Cu2PtV2O7 (Imma) by DFT-r2SCAN => largest local spin magnetic moment μ_spin 0.000 Bohr magnetons
Mn2Co4GeSb (R-3m), under biaxial strain of -3% in the (0001) plane by DFT (LDA) => largest local spin magnetic moment μ_spin 2.883 Bohr magnetons, average of the two in-plane principal stresses (tension taken as positive) -11.83 GPa
CaCo4O8 (R-3m) by optB86b-vdW => largest local spin magnetic moment μ_spin 0.445 Bohr magnetons
Mg17Eu2Ir4 (I-42m) by PBE+U => largest local spin magnetic moment μ_spin 6.750 Bohr magnetons
CsMgFeF6 (Imma) by DFT-r2SCAN => largest local spin magnetic moment μ_spin 4.280 Bohr magnetons
Sr2HfMnO6 (P4/mmm), +2.4% biaxial strain in the (001) plane, other dimensions held by RPBE (remark: not the ground state) => largest local spin magnetic moment μ_spin 2.845 Bohr magnetons
Li2VF5 (C2/c) by DFT-r2SCAN => largest local spin magnetic moment μ_spin 1.870 Bohr magnetons
V7Fe2Au2Ga (Pmmm) by DFT-PBE => largest local spin magnetic moment μ_spin 1.970 Bohr magnetons
CdSn3Cu2O6 (P4mm), under biaxial strain of -1.5% in the (001) plane by PBE+D3 (remark: doubtful) => largest local spin magnetic moment μ_spin 0.000 Bohr magnetons
CdMnS2 (Cm), -0.8% uniaxial strain along [010] by DFT-PBEsol => largest local spin magnetic moment μ_spin 4.086 Bohr magnetons, strain energy E_s 0.228 meV/atom, σ (uniaxial, tension positive) -0.392 GPa
rhombohedral Cr2Se3 (R-3), under biaxial strain of +1.2% in the (0001) plane by DFT-PBE => largest local spin magnetic moment μ_spin 2.877 Bohr magnetons, strain energy E_s 1.746 meV/atom, average of the two in-plane principal stresses (tension taken as positive) 1.339 GPa; vs experiment: unstrained Cr2Se3 (R-3): ordered moment 2.6 μB (for Cr, 6.5 K, quoted from the magnetic structure study of Adachi et al.)
Li2MnFeO4 (P2), +0.75% [010] uniaxial strain by DFT-PBEsol => largest local spin magnetic moment μ_spin 3.574 Bohr magnetons, strain energy E_s 0.150 meV/atom, σ (uniaxial, tension positive) 0.956 GPa
CsMoF3 (Pm-3m), at the lattice parameters of CsMnF3 by DFT-PBE => largest local spin magnetic moment μ_spin 1.354 Bohr magnetons
Na2MgCrF7 (Imma) by DFT-r2SCAN => largest local spin magnetic moment μ_spin 2.870 Bohr magnetons
Ti10Co3Sb3 (P-62m) by DFT-PBE => largest local spin magnetic moment μ_spin 0.000 Bohr magnetons
Ba2CoGe2O7 (P-421m) by DFT-r2SCAN => largest local spin magnetic moment μ_spin 2.650 Bohr magnetons; vs experiment: ordered moment 2.81 μB (for Co, extrapolated to 0 K, by neutron diffraction, on a single crystal)
Sr3VIr2O9 (P63/mmc) by DFT-r2SCAN => largest local spin magnetic moment μ_spin 0.410 Bohr magnetons
NaLi2VO3 (P42/mnm) by PBE+U => largest local spin magnetic moment μ_spin 1.780 Bohr magnetons
FeCr3O7 (R-3) by DFT-r2SCAN => largest local spin magnetic moment μ_spin 3.970 Bohr magnetons
MnPS3, nanosheet, at the lattice parameters of MnPSe3 by HSEsol => largest local spin magnetic moment μ_spin 4.448 Bohr magnetons
SrMn4O9 (Pmmn) by PBE+U => largest local spin magnetic moment μ_spin 3.220 Bohr magnetons
Pb2FeNbO6 (Pmm2), moments aligned ferromagnetically by DFT-r2SCAN => largest local spin magnetic moment μ_spin 4.003 Bohr magnetons; vs experiment: PbFe0.5Nb0.5O3 (alloy, rhombohedral perovskite, R3): ordered moment 2.55 μB (polycrystal, for Fe, 4.2 K, neutron diffraction)
SrFe2Sn9 (P6/mmm) by DFT-PBE => largest local spin magnetic moment μ_spin 2.150 Bohr magnetons
MnAsO2F2 (C2/c) by PBE+U => largest local spin magnetic moment μ_spin 3.890 Bohr magnetons
ordered MnZr0.5Ti0.5O3 (R3), under biaxial strain of -1.5% in the (0001) plane by DFT-PBE => largest local spin magnetic moment μ_spin 4.649 Bohr magnetons
LiFeNbO4 (Imma), [100]–[010] shear strain: +1.5% by vdW-DF-C09 => largest local spin magnetic moment μ_spin 3.583 Bohr magnetons
CuCrO2 (C2/m), under biaxial strain of +0.5% in the (001) plane by mBJ => largest local spin magnetic moment μ_spin 2.719 Bohr magnetons; vs experiment: CuCrO2 (R-3m): ordered moment 2.8 μB (for Cr, give or take 0.2, the largest moment of an elliptical helix, at 5 K, by neutron diffraction, on a single crystal)
WTi2ReS8 (P-6m2), under biaxial strain of +1.6% in the (0001) plane by DFT-r2SCAN => largest local spin magnetic moment μ_spin 0.562 Bohr magnetons
Mn2CuSi4 (Cmcm) by DFT-PBE => largest local spin magnetic moment μ_spin 0.950 Bohr magnetons
La2Mn13Fe4B2 (C2/m) by DFT-PBE => largest local spin magnetic moment μ_spin 2.850 Bohr magnetons
In2MnGeTe5 (P3m1) by HSE03 => largest local spin magnetic moment μ_spin 4.390 Bohr magnetons
Pb4Hf2V2O13 (Imm2) by DFT-r2SCAN => largest local spin magnetic moment μ_spin 0.000 Bohr magnetons